Compound; Space group; Case; Method; Least direct gap by G0W0 from r2SCAN [eV]; Excess of the least direct gap over the band gap by G0W0 from r2SCAN [eV]; experiment
TaTl3Te4; I-43m; start: r²SCAN; G₀W₀@r2SCAN; 2.24; 0.08; -
NaCl-type SrTe; -; start: r²SCAN; G₀W₀@r2SCAN; 4.16; 0.80; smallest direct gap 3.6 eV (optical spectroscopy)
LiInP2Se6; P-31c; start: r²SCAN; G₀W₀@r2SCAN; 2.50; 0.27; -
LiBO2; P21; start: r²SCAN; G₀W₀@r2SCAN; 8.92; 0.00; LiBO2 (P21/c): optical gap 7.56 eV (vacuum-UV transmission cutoff)
TiAc2SeS4; P21; start: r²SCAN; G₀W₀@r2SCAN; 1.08; 0.00; -
TlRbBr3; C2/m; start: r²SCAN; G₀W₀@r2SCAN; 3.62; 0.02; -
mixed-valence perovskite AuCsCl3; -; start: r²SCAN; G₀W₀@r2SCAN; 1.16; 0.04; -
cubic spinel In2ZnS4; -; -; G₀W₀@r2SCAN; 2.80; 0.14; In2ZnS4 (hexagonal, P63mc): band gap 2.4 eV (powder, UV-vis diffuse reflectance)